Simulation summary

compound & space group & functional & average volume per atom [A^3/atom] & measured \\
\hline
tetragonal intermetallic TiNb$_2$Sn & P4$_2$/mmc & r2SCAN meta-GGA & 18.5 & - \\
orthorhombic manganese germanide Mn$_8$Ge & Fmmm & r2SCAN meta-GGA & 14.8 & - \\
LaPt2Si & Cmcm & r2SCAN meta-GGA & 20.0 & - \\
monoclinic silver uranium chloride AgUCl$_6$ & C2/m & r2SCAN+rVV10 & 26.9 & - \\
orthorhombic intermetallic MgIn$_2$GaSn$_2$ & Ibam & r2SCAN meta-GGA & 25.3 & - \\
monoclinic hafnium zirconium palladium arsenide Hf$_2$ZrPd$_4$As$_4$ & Pm & r2SCAN meta-GGA & 18.1 & - \\
orthorhombic intermetallic Cu$_6$InAl$_6$ & Immm & r2SCAN meta-GGA & 14.3 & - \\
C14H13Cl2NO3 & P-1 & r2SCAN+rVV10 & 10.2 & - \\
monoclinic intermetallic La$_6$Rh$_3$Au & P2$_1$/m & r2SCAN meta-GGA & 29.7 & - \\
HfZrCo2H6 & Amm2 & r2SCAN meta-GGA & 7.8 & - \\
monoclinic RbBiIF$_3$ & C2/m & r2SCAN meta-GGA & 24.3 & - \\
Na3YPa2Te6 & C2/m & r2SCAN+rVV10 & 31.3 & - \\
hexagonal scandium gold silicide ScAuSi & P$\bar{6}$2m & r2SCAN meta-GGA & 17.4 & ScAuSi (P-6m2): volume 17.42 Å³/atom (diffraction) \\
trigonal LiCdSBr & P3m1 & r2SCAN+rVV10 & 25.0 & - \\
hexagonal bismuth fluoride BiF$_3$ & P6$_3$/mmc & r2SCAN meta-GGA & 12.9 & BiF3 (Fm-3m): volume 12.09 Å³/atom (295 K, diffraction) \\
orthorhombic Li$_6$NBr$_3$ & Ibca & r2SCAN meta-GGA & 18.5 & Li6NBr3 (Fm-3m): volume 17.59 Å³/atom (diffraction) \\